{"formula": "BaCrO2", "sg": "P4/mmm", "xc": "PBE", "largest single-site spin moment (m_max) [Bohr magnetons]": 3.012}
{"formula": "Bi4SSe3Te2", "sg": "C2/m, no. 12", "case": "atomically thin sheet, 2L", "xc": "PET-MAD-S 1.6+D3(BJ) (machine-learned potential)", "cleavage energy [J m⁻²]": 0.3}
{"formula": "Ge2Sb2S5", "sg": "P-3m1, no. 164", "xc": "HSE06@PBE", "computed bandgap energy [eV]": 0.7}
{"formula": "Ga2TeSe", "sg": "P-3m1, no. 164", "xc": "optB86b-vdW", "remark": "doubtful", "me* [m₀]": 0.07}
{"formula": "Fe2Ni3", "sg": "C2/m", "case": "(100) surface, 3.5 Å film", "xc": "r2SCAN", "total magnetic moment per atom [Bohr magnetons per atom]": 1.7}
{"formula": "Ta2TiC3", "sg": "C2/m, no. 12", "xc": "optB88-vdW", "density of states within about 0.4 eV of the Fermi energy [states/eV per atom]": 0.302}
{"formula": "WGeSi", "sg": "Fmm2", "case": "(010) surface, 20.9 Å film", "xc": "r2SCAN", "remark": "doubtful: it includes the strain energy of another functional's geometry", "specific surface energy [J m⁻²]": 2.1}
{"formula": "Fe3PtPd4Ni4", "sg": "Pm, no. 6", "case": "Ag_Pd (next to 4 Fe, 2 Ni, 4 Pd and 2 Pt), 12.5% Ag substitution", "xc": "PBE", "density of states within about 0.4 eV of the Fermi energy [states/eV per atom]": 0.924, "spin polarisation in the vicinity of the Fermi level [%]": -59.18, "net spin magnetic moment per cell [Bohr magnetons]": 27.11, "largest single-site spin moment (m_max) [Bohr magnetons]": 3.162}
{"formula": "ZrTiO4", "sg": "P2/c, no. 13", "case": "(001) slab, 7.6 Å thick film", "xc": "WC", "valence band maximum below the vacuum level [eV]": 5.9}
{"formula": "Al2S3", "sg": "R-3c, no. 167", "case": "(0001) slab, 10.9 Å thick film", "xc": "optB86b-vdW", "valence band maximum below the vacuum level [eV]": 7.1}
{"formula": "fluorite CdF2", "sg": "Fm-3m", "case": "(111) surface, 9.3 Å film", "xc": "HSE06@PBE", "computed lowest direct band-gap energy E_dir [eV]": 5.518, "measured": "bulk CdF2 (Fm-3m): smallest direct gap = 8.4 eV"}
{"formula": "V2Al5", "sg": "P4/mbm", "case": "(100) surface, 4.5 Å film", "xc": "revPBE", "vacuum work function [eV]": 3.7}